{"formula": "α-Fe2O3", "sg": "R-3c", "xc": "r2SCAN0", "a [Å]": 5.012, "c-axis length [Å]": 13.678, "experiment": "a = 5.034, c = 13.75 Å (hematite (α, corundum))"}
{"formula": "A15 PbNb3", "xc": "PBE", "mean atomic volume [Å³ per atom]": 19.4, "experiment": "volume 18.30 Å³/atom (diffraction)"}
{"formula": "rutile-type CoF2", "xc": "PBE+D3", "remark": "D3 may have made this false", "mean atomic volume [Å³ per atom]": 11.8, "experiment": "volume 11.69 Å³/atom (diffraction)"}
{"formula": "2H-MoSe2", "sg": "P63/mmc", "xc": "optB88-vdW", "ΔHf [eV/atom]": -0.67, "experiment": "formation enthalpy -0.8098 eV/atom (298 K, fluorine combustion calorimetry)"}
{"formula": "rutile ZnF2", "sg": "P42/mnm", "xc": "revPBE", "optical permittivity ε_opt": 2.53}
{"formula": "triclinic thallium tantalum sulfide Tl4Ta2S11", "sg": "P-1", "xc": "AM05", "a [Å]": 8.064, "b-axis length [Å]": 9.065, "c-axis length [Å]": 13.226, "α [degrees]": 72.58, "beta [degrees]": 89.31, "lattice angle γ [degrees]": 84.87}
{"formula": "rhombohedral B4C", "xc": "B3LYP", "bulk modulus B [GPa]": 229, "experiment": "bulk modulus 234.9 GPa (ceramic, 298 K, ultrasonic)"}
{"formula": "tetragonal Ga4Pb4GeS12", "sg": "P-421c", "xc": "LDA", "mean atomic volume [Å³ per atom]": 22.1, "experiment": "volume 23.43 Å³/atom (293 K, diffraction)"}
{"formula": "ScOs2", "sg": "P63/mmc", "xc": "optB86b-vdW", "a [Å]": 5.192, "c-axis length [Å]": 8.484, "experiment": "a = 5.188, c = 8.505 Å (MgZn2 type (C14))"}
{"formula": "Ba3GeS5", "sg": "Pnma", "xc": "HSE06+D3", "a [Å]": 11.808, "b-axis length [Å]": 9.463, "c-axis length [Å]": 8.486, "experiment": "a = 12.053, b = 9.55, c = 8.598 Å (296 K, diffraction, on the paper's own axes)"}
{"formula": "tetragonal erbium vanadium oxide ErVO4", "sg": "I41/amd", "xc": "PBE0", "remark": "4f levels left out", "calculated band gap [eV]": 5.35}
{"formula": "calcite CaCO3", "sg": "R-3c", "xc": "PBEsol", "polycrystalline shear modulus G [GPa]": 32.4, "E_iso [GPa]": 85.8, "Poisson coefficient ν in the isotropic approximation": 0.323, "c11 [GPa]": 156, "c12 [GPa]": 64.2, "c13 [GPa]": 59.0, "experiment": "shear modulus 32.28 GPa (calcite, 298 K, Hill average of single-crystal stiffnesses, ultrasonic pulse), Young's modulus 85 GPa (calcite), Poisson's ratio 0.32 (calcite, isotropic polycrystalline average), C11 138 GPa (calcite, single crystal), C12 53.9 GPa (calcite), C13 51.1 GPa (calcite)"}
{"formula": "cubic Laves phase Rh2Sm", "xc": "PBEsol", "ΔHf [eV/atom]": -0.68, "experiment": "formation enthalpy -197 kJ/mol (by direct synthesis calorimetry)"}
{"formula": "tetragonal intermetallic ZrAu2", "sg": "I4/mmm", "xc": "vdW-DF3-opt2", "a [Å]": 3.567, "c-axis length [Å]": 8.790, "experiment": "a = 3.53 Å (MoSi2 type)"}
{"formula": "cubic perovskite IrBaO3", "xc": "SCAN", "remark": "in its own antiferromagnetic order", "net magnetic moment μ [μB per atom]": 0.00, "experiment": "IrBaO3 (9R, C2/m): saturation moment per atom 0.006 μB (single crystal, weak ferromagnetism, approximate, below Tc)"}
{"formula": "orthorhombic FeYO3", "sg": "Pnma", "xc": "r2SCAN+D3", "remark": "without LO-TO splitting", "top zone-centre optical mode [cm⁻¹]": 633}
{"formula": "tetragonal Bi2O2Se", "sg": "I4/mmm", "xc": "HSEsol", "low-frequency dielectric constant": 203.0, "experiment": "static permittivity 500 (single crystal, in the basal plane, infrared reflectivity fit)"}
{"formula": "Na2O", "sg": "Fm-3m", "xc": "BEEF-vdW, with its ensemble's spread", "ΔHf [eV/atom]": -1.27, "experiment": "formation enthalpy -414.22 kJ/mol (298.15 K)"}
{"formula": "CdI2-type CoBr2", "xc": "PET-OMATPES (a learned potential that was trained on r2SCAN), at its own relaxed structure and not DFT's", "mean atomic volume [Å³ per atom]": 25.9}
{"formula": "rock-salt LiCl", "xc": "r2SCAN, at 300 K with vibrations", "mean atomic volume [Å³ per atom]": 17.5, "experiment": "volume 17.00 Å³/atom (diffraction)"}
{"formula": "cubic Yb", "sg": "Fm-3m", "xc": "HSEsol", "Debye temperature TD [K]": 114, "experiment": "Yb (α, P63/mmc): Debye temperature 118 K (from elastic constants, value at 0 K)"}
{"formula": "GaV4S8", "sg": "F-43m", "xc": "SCAN", "a [Å]": 9.682, "experiment": "a = 9.665 Å (295 K, synchrotron powder X-ray diffraction)"}
{"formula": "double perovskite TaYbBa2O6", "xc": "HSE06", "net magnetic moment μ [μB per atom]": 0.10}
{"formula": "triclinic lanthanum copper manganese sulfide La4Cu6MnS10", "sg": "P-1", "xc": "AM05", "mean atomic volume [Å³ per atom]": 18.6, "experiment": "volume 19.36 Å³/atom (diffraction)"}